Computed values

## rhombohedral CuFe₂O₄H (R3̄m)
HSE results
theoretical least direct gap: 2.08 eV

## monoclinic CaSc₂Se₄ (calcium scandium selenide) (P2/m)
r2SCAN+rVV10 results
net moment: 0.00 μB per atom

## 3R-CuInO₂
perturbation theory (r2SCAN) results
electronic permittivity, as AMSET was given it: 5.0

## tetragonal CaTiAu₂Sn₂ intermetallic (I4̄2d), temperature: 300
r²SCAN results
lattice thermal conductivity in its best direction at 300 K by the Boltzmann equation in r2SCAN: 4.80 W/(m K)
mean lattice thermal conductivity with one isotope of each element at 300 K by the Boltzmann equation in r2SCAN: 4.78 W/(m K)
share of the heat-carrying phonons' scattering that is by four-phonon collisions at 300 K by the Boltzmann equation in r2SCAN: 6.0 %
free path beyond which half of the heat is carried at 300 K by the Boltzmann equation in r2SCAN: 83.9 nm
lattice thermal conductivity along a at 300 K by the Boltzmann equation in r2SCAN: 4.69 W/(m K)
lattice thermal conductivity along b at 300 K by the Boltzmann equation in r2SCAN: 4.69 W/(m K)

## orthorhombic SO₂ (Aea2)
r2SCAN+rVV10 results
bulk modulus: 12 GPa

## tetragonal LaBiV₂O₈ (lanthanum bismuth vanadium oxide) (I4̄), (101) face
r²SCAN results
surface energy: 0.71 J/m²

## Cr3Si-type Nb₃Os
r²SCAN results
volume: 17.1 Å³ per atom
experimental value: volume = 16.93 Å³/atom (diffraction)

## Lu5AlTeO12 (C2), temperature: 300
HSE results
lattice thermal conductivity along c at 300 K by the Boltzmann equation in HSE06: 8.29 W/(m K)

## cubic Ta₃Zn₃N (tantalum zinc nitride) (Fd3̄m), (211) face
r²SCAN results
surface energy: 2.26 J/m²

## monoclinic V₂Mo₂O₁₁ (vanadium molybdenum oxide) (C2/m)
r2SCAN+U, of the electrons alone, at long wavelengths results
birefringence: 0.639
refractive index: 2.386

## Li3Lu3Te2O12 (Ia-3d)
r²SCAN results
bulk modulus: 141 GPa

## orthorhombic Sr₅Sb₂O₂ (Ima2)
HSE results
complexity factor of the electrons in HSE06: 2.3
electron mass in HSE06, in the lightest direction: 0.26 mₑ
electron mass in HSE06, in the heaviest direction: 1.75 mₑ
least vertical distance from the electrons' band to the next, near its edge, in HSE06: 0.02 eV
assured complexity factor of the electrons in HSE06: 2.3
assured density-of-states mass of the electrons in HSE06: 0.67 mₑ

## tetragonal CaAl₂O₄ (calcium aluminum oxide) (I4̄)
r²SCAN results
net moment: 0.00 μB per atom

## YScPd4SnGe (P4/mmm)
r²SCAN results
volume: 17.6 Å³ per atom

## monoclinic Pb₂In₂S₅ (lead indium sulfide) (C2/m)
r²SCAN results
net moment: 0.00 μB per atom

## trigonal Mg₂CdCl₆ (magnesium cadmium chloride) (P3̄1m)
HSE06+D3 results
theoretical band gap: 5.76 eV

## AlSb (aluminum antimonide), temperature: 300, bands: hse06, carriers: electrons, doping: 19
strained cells' stresses (r2SCAN+rVV10) results
longitudinal modulus, as AMSET was given it: 100 GPa

## orthorhombic CsCdAlP₂ (cesium cadmium aluminum phosphide) (Cccm)
r2SCANh results
theoretical band gap: 1.80 eV

## trigonal Y₂NCl₂ (P3̄m1)
r2SCAN+D4 results
volume: 20.6 Å³ per atom

## rhombohedral NiGeO₃ (R3̄), temperature: 300
Boltzmann equation in the hybrid HSE06 results
remark: without scattering by spins
mean lattice thermal conductivity in HSE06 at 300 K: 16.8 W/(m K)
lattice thermal conductivity in its worst direction at 300 K by the Boltzmann equation in HSE06: 15.27 W/(m K)
ratio of the best direction's lattice thermal conductivity to the worst's at 300 K by the Boltzmann equation in HSE06: 1.15

## (NH4)2K10LiZn6RhF28 (P1)
HSE results
theoretical least direct gap: 4.64 eV
theoretical band gap with spin-orbit coupling: 4.55 eV

## Sr2LaO3 (Immm)
r2SCAN+rVV10 results
density: 5.94 g/cm³
energy above competing phases: 65 meV/atom
cohesive energy: 5.79 eV/atom
states at Fermi level: 0.25 per eV per atom

## CsTaF6 (R-3), (0001) surface
r2SCAN+rVV10 results
surface energy: 0.25 J/m²

## tetragonal Ta₅Sn₂Ge (tantalum tin germanide) (I4/mcm), gap: HSE06, wavelength: 193, period: 100, width: 30, height: 150
r2SCAN, with independent particles results
film's refractive index n at 193 nm: 2.29
film's extinction coefficient k at 193 nm: 2.15

## triclinic Cs₆Lu₈O₁₂(O₂)₃ (P1̄)
r2SCAN0 results
theoretical band gap: 4.46 eV

## cubic Tl₂TeCl₆ (Fm3̄m)
HSE results
theoretical band gap: 3.10 eV

## α-PbO2-type SnO₂
r²SCAN results
remark: without LO-TO splitting
top optical phonon: 743 cm⁻¹
experimental value: SnO2 (rutile, P42/mnm): highest zone-centre phonon = 776 cm⁻¹ (B2g Raman)

## cubic Ta₄W₃Sn intermetallic (Im3̄m)
r2SCAN+rVV10 results
volume: 17.2 Å³ per atom

## tetragonal Be₂SiO₄ (I4̄2m)
r²SCAN results
volume: 8.5 Å³ per atom
experimental value: Be2SiO4 (R-3): volume = 8.82 Å³/atom (diffraction)

## cubic LiBeSb (lithium beryllium antimonide) (F4̄3m), (210) face
r2SCAN+rVV10 results
surface energy: 1.10 J/m²

## rhombohedral RbNiGa₄As₂ (rubidium nickel gallium arsenide) (R3̄m), spin-orbit: if heavy
phonons alone in r2SCAN, at 300 K results
phonon-limited resistivity at 300 K in r2SCAN, with any correction for spin-orbit coupling: 24.92 μΩ cm
mean free path of electrons at 300 K in r2SCAN, with any correction for spin-orbit coupling: 18.2 nm

## NiAs-type MnSe
HSE results
theoretical band gap: 2.11 eV
experimental value: MnSe (NaCl type, Fm-3m): band gap = 2.5 eV